Calculated properties

compound; symmetry; system; method; volume [Å³/atom]; experimental value
cubic In4PSb3; P-43m; -0.75% axial strain in the [110] direction; LDA; 31.1; -
rhombohedral Al2B2O7Pb; R32; -; r2SCAN; 14.2; -
B2 GaNi; Pm-3m; -; MACE-MPA-0 (machine-learned potential); 12.4; volume = 12.09 Å³/atom (diffraction)
tetragonal FeSb5Ti10; I422; -; PBE; 18.0; -
monoclinic NbSe3Ta; P21/m; 6 GPa; PBE; 19.2; -
monoclinic Co3Ge4Pt; Pm; -; PET-OMat-S (machine-learned potential); 14.2; -
HfNbN2; C2/m; -1.2% uniaxial strain along [100]; PBE; 11.2; -
cubic AgBiCl6CsRb; F-43m; -; r2SCAN; 31.2; -
orthorhombic AuPd2; Immm; -; EAM (force field); 15.5; -
tetragonal HgNaSc2Te4; P4/mmm; -; PBE; 27.8; -
hexagonal MoS4W; P-6m2; under biaxial strain of +1% in the (0001) plane; PBE+D3(BJ); 17.7; -
tetragonal BiCa3O7Ta; I4mm; 2 GPa; vdW-DF-C09; 15.3; -
GeHf3O8; Cmmm; -; rev-vdW-DF2; 11.7; -
La2ScAlO6; I4/m; +3% biaxial strain in the (001) plane; PBEsol; 12.4; -
hexagonal Se4SnW; P-6m2; under biaxial strain of -1.2% in the (0001) plane; rev-vdW-DF2; 22.8; -
rhombohedral BaO3Ti; -; -1.5% axial strain in the [0001] direction; vdW-DF-cx; 12.7; unstrained BaO3Ti (R3m): volume = 12.84 Å³/atom (diffraction)
La3Sn; Pm-3m; -; PBE; 32.1; volume = 33.65 Å³/atom (diffraction)
tetragonal CdHf2; I4/mmm; -; rVV10; 22.0; -
tetragonal Ni2Sn6Zn; P4/mbm; -; PBE; 21.2; -
Ga4AsSb3; P-43m; -; r2SCAN; 27.3; -
CaPbTe2; P4/mmm; +0.8% biaxial strain in the (001) plane; PET-MAD-S 1.6 (machine-learned potential); 34.2; -
rhombohedral Se6Sn2Ti; R-3; under biaxial strain of -1% in the (0001) plane; PBE+D3(BJ); 23.7; -
orthorhombic In2STe; Ima2; 4 GPa; PBE; 26.7; -
monoclinic Co2NiRuSi8; Cm; 12 GPa; PET-OMAD-S (machine-learned potential); 12.4; -